* SnHf₂S₄Te₂ (space group #8): r2SCAN+D3(BJ) DOS within ~0.4 eV of EF 0.188 states/eV per atom, maximum phonon frequency at Γ (simulation cell) 314.4 cm-1
* Ta₅WC₆ (space group #21): LDA DOS within ~0.4 eV of EF 0.419 states/eV per atom
* Au₃Nb₂ (space group #69): LDA DOS within ~0.4 eV of EF 0.747 states/eV per atom
* PtSi (space group #129): PBEsol DOS within ~0.4 eV of EF 0.165 states/eV per atom, unscreened plasma energy averaged over polarisation directions 4.549 eV, Drude plasma frequency for light polarized in the basal plane 4.501 eV, ωp ∥ c 4.643 eV, mean ρ0 × λ over crystal directions 23.59 10⁻¹⁶ Ω m², in-plane ρλ product 24.81 10⁻¹⁶ Ω m² [lab value: PtSi (Pnma): plasma energy 3.69 eV (film, IR ellipsometry)]
* ScFe₂WN (space group #123): TM DOS within ~0.4 eV of EF 0.661 states/eV per atom, largest atomic spin magnetic moment 1.898 Bohr magnetons
* InAl₂RhMg₂ (space group #12): HSE06 DOS within ~0.4 eV of EF 0.289 states/eV per atom, maximum phonon frequency at Γ (simulation cell) 417.1 cm-1
* WSTe (space group F-43m): SCAN DOS within ~0.4 eV of EF 0.638 states/eV per atom
* La₃PSe₂ (space group #12): BEEF-vdW DOS within ~0.4 eV of EF 0.573 states/eV per atom
* Pd9CdIn2 (space group P-3m1): HSE12 DOS within ~0.4 eV of EF 0.474 states/eV per atom, alloy formation enthalpy from the Pm-3m parent compounds Pd₃In and Pd₃Cd -2.024 meV/atom
* Pt3RhCu2Al6 (space group I4mm): r2SCAN+D3(BJ) DOS within ~0.4 eV of EF 0.324 states/eV per atom
* Sc₃YS₄ (space group #221): revTPSS DOS within ~0.4 eV of EF 0.508 states/eV per atom, alloy formation enthalpy from the Fm-3m parent compounds ScS and YS 32.15 meV/atom
* Al₃Ni₂Ta (space group #123): SCAN+rVV10 DOS within ~0.4 eV of EF 0.391 states/eV per atom